DFT results

Crystal	Symmetry	System	expt.	Functional	Result
Ti3Ta2NbRu6	P4mm	-	-	HSE	density of states within about 0.4 eV of the Fermi level 0.692 states/eV per atom
Sr3V2O8	R-3m	P substituting for V, 1 in 8	undoped Sr3V2O8 (R-3m): optical gap = 3.75 eV (powder, diffuse reflectance edge)	HSE	calculated widest gap near the Fermi level 5.377 eV; calculated gap between filled and empty levels 5.377 eV
PtGeS	Pca21	(110) surface, 8.3 Å film	-	r²SCAN	mean distance to the nearest neighbour 2.323 Å; distance between the film's outermost nuclei 8.247 Å; shortest distance between two atoms 2.262 Å
CdHg5S2Te4	P3m1	Sb substituting for Te (site 3 of 4), 1 in 12	-	vdW-DF2	substitution energy 0.79 eV